DFT results

With DFT-PBEsol, we obtain for ordered Hg0.5Cd0.5Te (P-4m2, No. 115) a bulk modulus of 42 GPa.
With DFT-PBE, we obtain for AlWHfC (P-6m2, No. 187) a density of states within about 0.2 eV of the Fermi level of 0.546 states/eV per atom.
Calculations on AlBNAs (R3m, No. 160) with DFT-PBEsol yield a shear modulus (Hill average) of 104.1 GPa, a Young's modulus (Hill average) of 254.4 GPa, an elastic constant C11 of 338.7 GPa, an elastic constant C12 of 71.87 GPa and an elastic constant C13 of 50.09 GPa.
Calculations on ordered In0.5Al0.5N (R-3m, No. 166) (-1% isotropic strain within the (0001) plane) with DFT-PBEsol yield an elastic constant C33 of 492.4 GPa, an elastic constant C44 of 124.8 GPa, an energy relative to the unstrained cell of 3.456 meV/atom, a mean in-plane stress, positive in tension of -5.287 GPa, a Poisson's ratio (Hill average) of 0.240 and a longitudinal speed of sound in a polycrystal of 7.841 km/s.
With DFT (LDA), we obtain for Al4Os3Co (Im-3m, No. 229) a longitudinal speed of sound in a polycrystal of 5.839 km/s, a transverse speed of sound in a polycrystal of 3.181 km/s and an elastic Debye temperature of 452.5 K.
With DFT (LDA), we obtain for Nb (Im-3m) a volume of 17 Å³/atom. In the lab, it shows a volume of 17.98 Å³/atom (diffraction).
With DFT-PBEsol, we obtain for Heusler GaCu2Sc (remark: without LO-TO splitting) a highest zone-center phonon of 263 cm-1.
With GW (G0W0@PBE), we obtain for marcasite-type FeSe2 (Pnnm, No. 58) a calculated band gap of 0.7 eV. When it is measured, the band gap is 1.0 eV (orthorhombic).
Calculations on GaAlCdS4 (I-4, No. 82) with DFT-PBEsol yield a formation energy of -0.8 eV/atom.
Calculations on cubic NiAs2 with PET-OMAD-S (machine-learned potential) (remark: without LO-TO splitting) yield a highest zone-center phonon of 273 cm-1.
Calculations on MgCd2S2Se (I-4m2, No. 119) with DFT-PBEsol (remark: without LO-TO splitting) yield a highest zone-center phonon of 337 cm-1.
Calculations on RbH (Fm-3m, No. 225) (fixed KH cell) with PET-OMAD-S (machine-learned potential) (remark: without LO-TO splitting) yield a highest zone-center phonon of 535 cm-1.
Calculations on ordered YSc0.5In0.5N2 (P4mm, No. 99) with DFT-PBEsol yield a calculated band gap of 0.3 eV.
Calculations on half-Heusler AlLiSi with PBEsol+D3(BJ) yield a volume of 17 Å³/atom. In experiments on it, the volume is 17.38 Å³/atom (diffraction).
Calculations on V2AlC MAX phase (P63/mmc) with PET-OMAD-S (machine-learned potential) yield a formation energy of -0.6 eV/atom. When V2AlC (P63/mmc) is measured, the formation enthalpy is -188.3 kJ/mol (298 K, from measured equilibrium temperature).
With DFT-r2SCAN, we obtain for antifluorite Mg2Si (+1% equibiaxial strain in (110), other strain components zero) an energy relative to the unstrained cell of 1.956 meV/atom and a mean in-plane stress, positive in tension of 1.453 GPa.
Calculations on wurtzite ZnO (P6_3mc, No. 186) (-1.5% equibiaxial strain in (0001), other strain components zero) with DFT-PBEsol yield a mean distance to the nearest neighbour of 1.950 Å, a shortest distance from O to its first shell of neighbours of 1.950 Å and a longest distance from O to its first shell of neighbours of 1.955 Å.
With AM05+SOC, we obtain for rutile SnO2 (-1% isotropic strain within the (001) plane) an energy relative to the unstrained cell of 2.474 meV/atom and a mean in-plane stress, positive in tension of -3.002 GPa.
Calculations on NaNO2 (Imm2) (-0.5% biaxial strain in the (010) plane) with DFT (LDA) (remark: doubtful) yield a hole mass (harmonic mean over directions) of 8.890 m_e.
With vdW-DF-cx, we obtain for cristobalite-type BAsO4 (under an applied pressure of 10 GPa) an electron effective mass of 0.74 m_e.
With DFT-PBEsol, we obtain for ScAgO2 (P63/mmc) a shear modulus (Hill average) of 40.07 GPa, a Young's modulus (Hill average) of 109.5 GPa, an elastic constant C11 of 210.7 GPa, an elastic constant C12 of 69.27 GPa and an elastic constant C13 of 91.00 GPa.
Calculations on V (Im-3m) with DFT-PBEsol yield a density of states within about 0.4 eV of the Fermi level of 1.574 states/eV per atom.
With PW91, we obtain for ordered Sn0.25Si0.75 (P-4m2, No. 115) (uniaxially strained by -2.4% along [100]) an energy relative to the unstrained cell of 5.491 meV/atom and a uniaxial stress, positive in tension of -3.108 GPa.
Calculations on Pt2Si (I4/mmm, No. 139) (-1% isotropic strain within the (001) plane) with DFT (LDA) yield a calculated band gap of 0.0 eV.
Calculations on GaAg2Au (P-6m2, No. 187) with DFT-PBEsol yield a shear modulus (Hill average) of 32.71 GPa, a Young's modulus (Hill average) of 90.03 GPa, an elastic constant C11 of 165.8 GPa, an elastic constant C12 of 104.1 GPa, an elastic constant C13 of 92.89 GPa and an elastic constant C33 of 180.5 GPa.
Calculations on ordered Li2Se0.75S0.25 (Pm-3m, No. 221) with DFT-r2SCAN yield a volume of 17 Å³/atom.
With DFT-PBEsol, we obtain for Al2InNAs2 (I-4m2, No. 119) (-1% isotropic strain within the (001) plane) an energy relative to the unstrained cell of 1.558 meV/atom and a mean in-plane stress, positive in tension of -1.296 GPa.
Calculations on D022 Al3Ti (under an applied pressure of 9 GPa) with DFT-PBE yield a density of states within about 0.2 eV of the Fermi level of 0.408 states/eV per atom and a mean Fermi velocity of 4.801 10⁵ m/s.
Calculations on tetragonal HfH2 with DFT (LDA) yield a volume of 8 Å³/atom. As measured, it has a volume of 8.77 Å³/atom (diffraction).
Calculations on NbTaC (P3m1, No. 156) with DFT-PBEsol yield an elastic constant C13 of 139.2 GPa, an elastic constant C33 of 481.7 GPa, an elastic constant C44 of 103.3 GPa, a Drude plasma energy (mean over directions) of 2.962 eV, a Drude plasma energy (in the basal plane) of 2.878 eV and a Drude plasma energy (along c) of 3.124 eV.
With DFT-PBEsol, we obtain for ordered Sc0.5Al0.5N (P-4m2, No. 115) a shear modulus (Hill average) of 58.11 GPa, a Young's modulus (Hill average) of 156.4 GPa, an elastic constant C11 of 295.3 GPa, an elastic constant C12 of 65.97 GPa and an elastic constant C13 of 143.7 GPa.
With DFT-PBEsol, we obtain for GeS2 (I-42d, No. 122) (fixed GeSe2 cell) a mean distance to the nearest neighbour of 2.253 Å and a mean distance from the S site to its 2 nearest neighbours of 2.253 Å.